First-principles data

We ran PBEsol on a (100) slab of CsO$_{3}$Cl [Pmn2$_{1}$] (thickness t = 9.8 Å) and found that its E$_{vac}$ − E$_{VBM}$ is 6.22 eV.
When a free-standing 2D crystal of BiSbTeSe$_{2}$ is calculated with revPBE+D3(BJ) (remark: doubtful: it includes the strain energy of another functional's geometry), the ΔE$_{mix}$ vs. isostructural 2D BiSbTe$_{3}$ and 2D BiSbSe$_{3}$ is 14.51 meV atom⁻¹.
As measured, bulk ZnSnO3 (R-3) has an optical gap of 3.7 eV (at an unstated temperature, by optical absorption). We ran HSE06@PBE on a (100) slab of zinc metastannate [C2/m] (thickness t = 19.0 Å) and found that its computed E$_{g}$ (direct) is 2.266 eV.
When a sheet of WSeTe [R3m] (4 layers) is calculated with PBE+D3(BJ), the mean distance to the closest neighbouring atom is 2.604 Å, the out-of-plane distance between the outermost atoms is 23.39 Å and the average layer spacing d$_{avg}$ is 6.626 Å.
We ran PBEsol on RuNiAgAl$_{2}$ [I4mm] and found that its unit-cell parameter a is 2.978 Å, its unit-cell edge length c is 15.14 Å, its theoretical density is 7.956 g cm⁻³, its mean distance to the closest neighbouring atom is 2.535 Å and its minimum interatomic distance is 2.475 Å.
Measurements on InSe (layered, R3m) find an electron affinity of 4.45 eV (few layers). When a sheet of gamma-InSe [R3m] (1 layer) is calculated with r²SCAN+rVV10, the EA is 4.26 eV.
As measured, undoped MgBr2 (P-3m1) has a band gap of 8.2 eV. We ran B3LYP on In on the Mg site in CdI2-type magnesium bromide [P-3m1] (-0.5% equibiaxial strain parallel to (0001), In doping level 11.1%) and found that its computed maximum bandgap in the neighbourhood of the Fermi energy is 2.206 eV, its computed gap between the highest occupied and lowest unoccupied levels is 0.919 eV and its largest local spin magnetic moment μ$_{spin}$ is 0.423 μ_B.
When Ga6AlInP8 [Pm] is calculated with PBE, the ΔE$_{mix}$ vs. R3m Ga$_{3}$AlP$_{4}$ and R3m Ga$_{3}$InP$_{4}$ is -1.379 meV atom⁻¹.
We ran PBE+D3 on a (010) slab of Ga$_{2}$AlSb$_{3}$ [Imm2] (thickness t = 6.5 Å) and found that its electron work function is 4.76 eV.
We ran r2SCAN on a (010) slab of ordered Hf$_{0.5}$Ti$_{0.5}$Si$_{2}$ [Amm2] (thickness t = 5.4 Å) and found that its electron work function is 4.55 eV.
As measured, Au (fcc, Fm-3m) has a work function of 5.31 eV ((111) face). When a (111) slab of body-centered cubic gold (thickness t = 5.6 Å) is calculated with PBE, the electron work function is 5.22 eV.
When Cd$_{2}$Hg$_{2}$MgZn$_{3}$Se$_{8}$ [Cm] is calculated with LDA, the electron band mass is 0.04 m_e.